DFT results

Mo7Ti (space group P4/mmm, No. 123) was studied in r2SCAN, where its computed energy band gap equals 0.00 eV.
Hg2STe (space group Pmn21, No. 31) (1.5 GPa) was studied in MS2, where its computed energy band gap equals 0.00 eV.
Within r2SCAN, MgO is found to have a computed energy band gap of 5.73 eV. In the lab, it shows a band gap of 7.8 eV (rock-salt, approximate).
Mg4SSe3 (space group Pmmm) was studied in LDA, where its computed energy band gap equals 1.44 eV.
Ba2S3 (space group P-1, No. 2) was studied in rVV10, where its computed energy band gap equals 1.69 eV.
Within LC-ωPBE, BaO3Ti (space group P21/m, No. 11) is found to have a computed energy band gap of 11.18 eV. Experimentally, BaO3Ti (perovskite, P4mm) has a band gap of 3.3 eV (approximate).
ScGaAlN3 (space group I4mm) (at 8 GPa) was studied in TASK, where its computed energy band gap equals 1.61 eV.
Within HSE12, Mg2O8SiSnZn2 (space group C2/m, No. 12) is found to have a computed energy band gap of 4.95 eV.
Mg2SSe (space group R-3m, No. 166) (+1% (0001) biaxial strain) was studied in evGW0@r²SCAN, where its computed energy band gap equals 3.64 eV.
Within HISS, In4SSeTe2 (space group R3m, No. 160) is found to have a computed energy band gap of 1.27 eV.
Within rSCAN, LuRu (space group Pm-3m, No. 221) is found to have a computed energy band gap of 0.00 eV.
Within HSE12, TaNb2V2 (space group Cmcm) (remark: doubtful: it relaxed to a cell whose proportions differ from the given one's by over 8%) is found to have a computed energy band gap of 0.00 eV.
CuLaSi3 (space group Fmm2, No. 42) was studied in HSE03, where its computed energy band gap equals 0.00 eV.
Mo4Pt3Rh (space group Amm2, No. 38) was studied in OFR2, where its computed energy band gap equals 0.00 eV.
Within LDA, KYS2 (space group P-3m1) is found to have a computed energy band gap of 2.13 eV. Measurements on KYS2 (R-3m) find a band gap of 4.01 eV (doped, band edge in photoluminescence excitation).
Within HSE06, AgAuC2Ir2Lu4 (space group I4/mmm, No. 139) (applied [100]–[001] shear of +2.25%) is found to have a computed energy band gap of 0.00 eV.